First-principles data

- Ti₂Nb₃C₂N₃ (space group No. 38): DFT-PBE D_calc 6.744 g/cc, nearest-neighbor distance averaged over all atoms 2.214 Å, lattice constant a 2.811 Å, b 2.983 Å, cell length c 25.87 Å, mean bond length between the Ti site and its 6 nearest neighbours 2.215 Å
- CrMn2GaN (space group P42/mmc): DFT (LDA) D_calc 7.997 g/cc, nearest-neighbor distance averaged over all atoms 2.006 Å, lattice constant a 3.715 Å, cell length c 7.391 Å
- NaBiSn₂O₆ (space group No. 99): DFT-PBE D_calc 6.297 g/cc, nearest-neighbor distance averaged over all atoms 2.084 Å, lattice constant a 5.440 Å, cell length c 5.037 Å, average distance from the Sn site to the atoms in its nearest-neighbour shell 1.945 Å
- Hf₃SiO₄ (space group No. 44): DFT-PBEsol D_calc 10.74 g/cc, nearest-neighbor distance averaged over all atoms 2.196 Å, lattice constant a 2.919 Å, b 12.59 Å, cell length c 5.279 Å, average distance from the Hf site to the atoms in its nearest-neighbour shell 2.202 Å
- Ni₂SiAl (space group No. 123): DFT-PBE D_calc 6.194 g/cc, nearest-neighbor distance averaged over all atoms 2.468 Å, lattice constant a 3.975 Å, cell length c 2.926 Å, mean bond length between the Si site and its 8 nearest neighbours 2.468 Å
- VF₃ (space group No. 167): DFT-PBEsol D_calc 3.567 g/cc, nearest-neighbor distance averaged over all atoms 1.924 Å, lattice constant a 5.096 Å, cell length c 13.41 Å, mean bond length between the V site and its 6 nearest neighbours 1.924 Å; vs experiment: density 3.363 g/cm³ (292 K), a = 5.168, c = 13.438 Å (diffraction)
- NbWSi₄ (space group No. 22): DFT-PBEsol D_calc 7.749 g/cc, nearest-neighbor distance averaged over all atoms 2.527 Å, lattice constant a 4.665 Å, b 8.292 Å, cell length c 8.622 Å, mean bond length between the Nb site and its 14 nearest neighbours 2.821 Å
- Pb₂ZrSnO₆ (space group No. 160): DFT (LDA) D_calc 8.655 g/cc, nearest-neighbor distance averaged over all atoms 2.104 Å, lattice constant a 5.775 Å, cell length c 14.35 Å, minimum distance from Pb to any other atom 2.428 Å
- CaSrNF (space group No. 160): DFT-PBEsol D_calc 3.969 g/cc, nearest-neighbor distance averaged over all atoms 2.496 Å, lattice constant a 3.619 Å, cell length c 17.79 Å, mean bond length between the Ca site and its 3 nearest neighbours 2.413 Å
- Ga₅PAsSb₃ (space group No. 160): DFT-PBEsol D_calc 5.309 g/cc, nearest-neighbor distance averaged over all atoms 2.499 Å, lattice constant a 4.169 Å, cell length c 51.11 Å, mean bond length between the Ga site and its 4 nearest neighbours 2.556 Å
- rocksalt KF: DFT-PBE D_calc 2.422 g/cc, nearest-neighbor distance averaged over all atoms 2.711 Å, lattice constant a 5.421 Å, mean bond length between the K site and its 6 nearest neighbours 2.711 Å; vs experiment: density 2.57 g/cm³, a = 5.33 Å
- fcc Co, [110] axis strained uniaxially by -0.5%: DFT-PBEsol D_calc 9.454 g/cc, nearest-neighbor distance averaged over all atoms 2.436 Å, distance from cobalt to the closest atom in its first coordination shell 2.436 Å, distance from cobalt to the furthest atom in its first coordination sphere 2.448 Å, average transverse strain 0.120 %; vs experiment: unstrained Co (cubic, Fm-3m): density 8.79 g/cm³ (X-ray)